crystal & theory & V/N [Å^3/atom] & experimental value \\
\hline
cubic tripotassium bismuthide & r2SCAN meta-GGA & 39.8 & K3Bi (P63/mmc): volume = 45.17 Å³/atom (diffraction) \\
α-gallium(III) fluoride & PBEsol+D3(BJ) & 11.1 & volume = 11.77 Å³/atom (293 K, diffraction) \\